Simulation summary

HSE06 hybrid DFT run on As1 Ga6 N2 P3 (P3m1, trigonal), +3% (0001) biaxial strain finished: calculated band gap = 0.0 eV
DFT (PBEsol) run on Ag1 Cu2 Ir3 Sc6 (Immm, orthorhombic) finished: calculated band gap = 0.0 eV
DSH run on ordered RbNaSe₀.₅Te₀.₅ (P4mm, tetragonal) finished: calculated band gap = 3.6 eV
GW (G₀W₀@PBE) run on ordered CsAuZn₀.₅Hg₀.₅Te₂ (C222, orthorhombic) finished: calculated band gap = 1.8 eV
r2SCAN meta-GGA run on Co2 Hf1 Sc3 (Fmm2, orthorhombic) finished: calculated band gap = 0.0 eV
r2SCAN meta-GGA run on Al1 Ca2 Tl3 (Cm, monoclinic) finished: calculated band gap = 0.0 eV
DFT-LDA run on hexagonal close-packed osmium finished: calculated band gap = 0.0 eV; vs experiment: band gap 0 eV (a metal, no gap)
r2SCAN meta-GGA run on Zn4Hf4Bi3Sb (I4mm) finished: calculated band gap = 0.0 eV
HISS run on Co1 Ru1 Ta6 (Pm3̄, cubic) finished: calculated band gap = 0.0 eV
N12 run on Ga1 Li2 O4 Rh1 (P2/m, monoclinic) finished: calculated band gap = 1.5 eV
SCAN0 run on Mg1 Pb2 S2 Se1 (Immm, orthorhombic) finished: calculated band gap = 1.7 eV
DFT (PBEsol) run on ordered Mg₀.₇₅Zn₀.₂₅GeAs₂ (P1, triclinic) finished: calculated band gap = 0.4 eV
MS1 run on potassium aluminate (I4̄2d, tetragonal) finished: calculated band gap = 4.7 eV
DFT (PBEsol) run on Ca1 Li1 P1 (P4/nmm, tetragonal) finished: calculated band gap = 0.9 eV
HSE06 hybrid DFT run on Bi2 Ca1 Mg2 (P3̄m1, trigonal), 2 GPa finished: calculated band gap = 1.2 eV
HSE06 hybrid DFT run on P2 Ru2 Y1 (I4/mmm, tetragonal), with the lattice vectors of ScRu₂P₂ finished: calculated band gap = 0.0 eV
HSE06 hybrid DFT run on Ga3AlN3P (R3m) finished: calculated band gap = 0.9 eV
HSE06 hybrid DFT run on Ba2 F1 O3 Sc1 (P4/nmm, tetragonal) finished: calculated band gap = 5.0 eV
HSE06 hybrid DFT run on Cu1 S4 V2 (Imm2, orthorhombic) finished: calculated band gap = 0.0 eV; vs experiment: Cu1 S4 V2 (spinel, Fd-3m): band gap 0 eV (a metal, no gap)
WC run on Li1 P1 S1 (P2₁/m, monoclinic) finished: calculated band gap = 0.0 eV
TPSS run on Ag1 Cd1 Sr2 (Amm2, orthorhombic), with the lattice vectors of Sr₂AgZn finished: calculated band gap = 0.0 eV
r2SCAN meta-GGA run on Au2 V1 Zr5 (P4̄m2, tetragonal) (remark: not the ground state) finished: calculated band gap = 0.0 eV
r²SCAN+D3(BJ) run on As1 Ca1 Cl1 Mg1 (R3̄m, rhombohedral), 1.5 GPa finished: calculated band gap = 2.3 eV
HSE06+D3(BJ) run on ordered In₀.₇₅Ga₀.₂₅SbSe (Cm, monoclinic) finished: calculated band gap = 1.4 eV
optB86b-vdW run on La4P3Se (I4/mmm) finished: calculated band gap = 0.0 eV
PBE0 run on Bi2 Mg1 Rb2 Sr1 (P4̄m2, tetragonal), with the lattice vectors of Cs₂SrMgBi₂ finished: calculated band gap = 1.4 eV
EV93 run on NaNb3O8 (C2/c) finished: calculated band gap = 3.1 eV
HSEsol run on CuAu2In (P4/mmm) finished: calculated band gap = 0.0 eV
r2SCAN meta-GGA run on Ag8 Cr1 (I4/mmm, tetragonal) finished: calculated band gap = 0.0 eV
HSE06 hybrid DFT run on C2 Hf1 N1 Ti2 (P3m1, trigonal) finished: calculated band gap = 0.0 eV
DFT (PBEsol) run on ferroelectric LiNbO3 (R3c), +2% biaxial strain in the (0001) plane finished: calculated band gap = 3.4 eV; vs experiment: unstrained LiNbO3 (R3c): band gap 4.0 eV (approximate)
DFT-LDA run on InB4P4Sb (I-4), on the lattice of GaB4P4Sb finished: calculated band gap = 1.0 eV